Calculated properties

AlAu5 (P-62m) by MACE-MPA-0 (machine-learned potential) -> V/N 17.6 A^3/atom
(100) SnScSr surface (P4/nmm), 7.2 Å film by WC (remark: doubtful: it includes the strain energy of another functional's geometry) -> E_surf 0.93 J/m2
Hf2GaN (R3m), (11-20) surface, 7.9 Å film by HSE06 -> work function 3.34 eV
CuH (P63mc), (11-20) surface, 8.5 Å film by LDA (remark: doubtful: it includes the strain energy of another functional's geometry) -> E_surf 0.62 J/m2
Sc4FeRh3 (I4/mmm) by r2SCAN -> density of states within about 0.4 eV of the Fermi energy 0.401 states/eV per atom
YLF (yttrium lithium fluoride), (001) slab, 10.7 Å film by HISS -> computed minimum vertical band gap 10.11 eV; vs measured: bulk LiYF4 (I41/a): optical gap = 10.5 eV (host band transition energy)
Nb6Mg3O11 (P-3m1), Gd_Nb center, 1 in 12 by HSE06 -> computed energy of the lowest unoccupied state relative to the highest occupied state 0.000 eV
niobium monoxide (NbO) (Pm-3m) by AM05 -> density of states within about 0.4 eV of the Fermi energy 0.414 states/eV per atom
Bi2EuO4Br (P4/mmm) by PBEsol -> a-axis lattice constant 3.892 Å, c-axis length 9.148 Å; vs measured: a = 3.901, c = 9.179 Å (powder X-ray diffraction)
Fe2TiSr3O9 (P-3m1), neutral V_O center (next to 1 Fe and 1 Ti), 45-atom cell by HSEsol -> net magnetic moment of the simulation cell (spin only) 26 μB, maximum atom-resolved spin moment 3.939 μB
InCuAuY, thin film exposing the (110) face, about 10 Å thick, with Ag for the outermost Au by MGGAC -> density of states within about 0.2 eV of the Fermi energy 0.562 states/eV per atom
(11-20) Ti2NbSiC4 surface (P3m1), 6.5 Å film by PBEsol -> work function 3.60 eV